Crystal & Space group & System & experimental value & Method & Remark & Result \\
\hline
ilmenite-type zinc metatitanate & - & +1% uniaxial strain along [0001] & - & DFT (r2SCAN) & doubtful & electron effective mass 3.08 mₑ \\
MnIrPt$_6$ & I4/mmm & +2.4% biaxial strain in the (001) plane & - & DFT (r2SCAN) & - & out-of-plane strain normal to (001) -2.846 % \\
PrCuO$_3$ & R$\bar{3}$c & +2.25% shear strain between [11-20] and [0001] & - & DFT (PBEsol) & - & magnetization M 0.30 μ_B/atom \\
Pt$_5$Rh$_2$Al$_7$ & Cmmm & - & - & PET-OMat-S (machine-learned potential) & - & polycrystalline shear modulus in the Voigt-Reuss-Hill approximation 56.47 GPa; VRH Young's modulus 153.9 GPa; ν$_{VRH}$ 0.363; speed of sound (longitudinal, polycrystalline) 4.812 km/s; transverse sound velocity v$_t$ of the polycrystalline aggregate 2.233 km/s; elastic-constant Debye temperature T$_D$ 308.1 K \\
cubic ScPb2TaO6 & Fm-3m & - & - & B1WC & doubtful: the step to a band edge, which was taken from another method's bands, may not hold here & theoretical band gap 3.93 eV \\
Ca2HfTiO6 & I4/m & at 3 GPa & - & DFT (PBEsol) & doubtful & harmonic average of the effective mass of holes over crystal directions 0.704 mₑ \\
ScTaO$_4$ (scandium tantalate) & P2$_1$2$_1$2 & - & - & DFT (PBEsol) & - & V/N 11.6 A^3/atom \\
NbAu & P4/mmm & - & - & MACE-MPA-0 (machine-learned potential) & - & polycrystalline shear modulus in the Voigt-Reuss-Hill approximation 66.17 GPa; VRH Young's modulus 178.9 GPa; c$_{11}$ 284.5 GPa; c$_{12}$ 146.1 GPa; c$_{13}$ 170.1 GPa; c$_{33}$ 273.1 GPa \\
Co$_2$Pd$_3$Fe & Pmm2 & -1% uniaxial strain along [001] & - & DFT (PBEsol) & - & cell length a 2.656 Å; cell length b 3.619 Å; unit cell dimension c 8.045 Å; mass per unit volume 10.58 g/cc; average distance from each atom to its closest neighbor 2.535 Å; minimum first-shell distance around Co 2.494 Å \\
L12 FePd$_3$ & Pm$\bar{3}$m & at 7.5 GPa & FePd3 (Pm-3m) at ambient pressure: a = 3.849 Å & DFT (r2SCAN) & - & cell length a 3.813 Å; mass per unit volume 11.23 g/cc; average distance from each atom to its closest neighbor 2.696 Å; minimum first-shell distance around Pd 2.696 Å; maximum distance from Pd to its first-shell neighbors 2.696 Å; volume change -3.580 % \\
LiLa$_2$FeO$_6$ & R$\bar{3}$ & -1.5% uniaxial strain along [0001] & - & DFT (r2SCAN) & not the ground state & magnetization M 0.30 μ_B/atom \\
Mn$_2$GeCl$_6$ & C2/m & - & - & r²SCAN+rVV10 & - & harmonic average of the effective mass of holes over crystal directions 1.715 mₑ; max. atomic spin moment m$_s$ 4.566 Bohr magnetons \\
TiSiO$_4$ (titanium orthosilicate) & Cmmm & on the lattice of GeSiO4 & - & HSE12s & - & theoretical smallest direct gap 3.102 eV \\
RhAl3 & P63/mmc & - & - & DFT-LDA & - & DOS near E$_F$ (about ±0.2 eV) 0.215 states/eV per atom \\
YCl3 & Pmmn & - & - & HSE06+D3 & - & strong-absorption onset (α = 10 μm⁻¹) 5.678 eV; 589 nm reflectivity 7.706 %; 589 nm refractive index 1.769; k (589 nm) 0.000; 193 nm refractive index 2.136; k (193 nm) 0.147 \\
Mg$_5$Co$_6$Al & Immm & - & - & DFT (PBEsol) & - & DOS near E$_F$ (about ±0.4 eV) 1.186 states/eV per atom; electron spin polarization in an energy window around E$_F$ -51.44 %; polycrystalline shear modulus in the Voigt-Reuss-Hill approximation 52.13 GPa; VRH Young's modulus 132.9 GPa; max. atomic spin moment m$_s$ 1.018 Bohr magnetons; ν$_{VRH}$ 0.275 \\
Ni$_2$AgPb & P4/mmm & - & - & hybrid DFT (HSE06) & doubtful: it includes the strain energy of another functional's geometry & total-energy difference E − E_I4/mmm 42.65 meV/atom \\
VNiSb & Pnma & on the lattice of VNiAs & - & hybrid DFT (HSE06) & - & DOS near E$_F$ (about ±0.4 eV) 0.422 states/eV per atom \\
TlTiSe$_2$ & C2/c & - & - & DFT (PBEsol) & - & magnetization M 0.25 μ_B/atom \\
Pd$_{10}$InHgSe$_2$ & I4/mmm & - & - & PET-MAD-S 1.6 (machine-learned potential) & - & V/N 16.6 A^3/atom \\
stannite-type Cu$_2$CoGeSe$_4$ & - & - & - & SOGGA & not the ground state & theoretical band gap 0.00 eV \\
Li$_2$MgSn & F$\bar{4}$3m & - & - & DFT (r2SCAN) & - & DOS near E$_F$ (about ±0.2 eV) 0.041 states/eV per atom; polycrystalline shear modulus in the Voigt-Reuss-Hill approximation 30.22 GPa; VRH Young's modulus 71.99 GPa; c$_{11}$ 57.06 GPa; c$_{12}$ 29.75 GPa; c$_{44}$ 51.01 GPa \\
Sc$_3$Ga & I4/mmm & - & - & DFT-LDA & - & DOS near E$_F$ (about ±0.2 eV) 1.170 states/eV per atom; Fermi velocity averaged over the Fermi surface 1.630 10⁵ m/s \\
PtIn2GeO6 & R3 & +1.2% uniaxial strain along [0001] & - & DFT (PBEsol) & - & strain energy E$_s$ 0.462 meV/atom; uniaxial normal stress (compression negative) 1.185 GPa \\
WPd$_2$Ag & P4/mmm & at 16 GPa & - & hybrid DFT (HSE06) & - & V/N 14.7 A^3/atom \\
Rb2Ag2ZrSe4 & C222 & - & - & PET-MAD-S 1.6 (machine-learned potential) & - & heat of formation -1.15 eV atom⁻¹ \\
Al$_2$SnGeO$_7$ & Cm & - & - & MACE-MPA-0 (machine-learned potential) & - & minimum optical phonon frequency ω$_{min}$ at the Γ point (imaginary modes negative) -86.32 cm^-1 \\
delta-tungsten mononitride & P$\bar{6}$m2 & +4.5% shear strain between [0001] and [1-100] & - & DFT (PBEsol) & - & DOS near E$_F$ (about ±0.2 eV) 0.515 states/eV per atom; Fermi velocity averaged over the Fermi surface 6.854 10⁵ m/s; strain energy E$_s$ 7.592 meV/atom; shear stress τ 5.182 GPa \\
B$_5$SbAs$_4$ & R3m & - & - & SevenNet-l3i5 (machine-learned potential) & - & B$_0$ 115 GPa \\
rhombohedral UCdO$_4$ & - & - & - & DFT (PBEsol) & - & theoretical band gap 1.98 eV \\
Y2V2O7 & Fd-3m & - & - & vdW-DF2 & - & DOS near E$_F$ (about ±0.4 eV) 0.463 states/eV per atom; electron spin polarization in an energy window around E$_F$ 95.40 %; max. atomic spin moment m$_s$ 0.986 Bohr magnetons \\
Ge6S2SeTe3 & Pmmm & - & - & PET-OMAD-S (machine-learned potential) & - & V/N 23.0 A^3/atom \\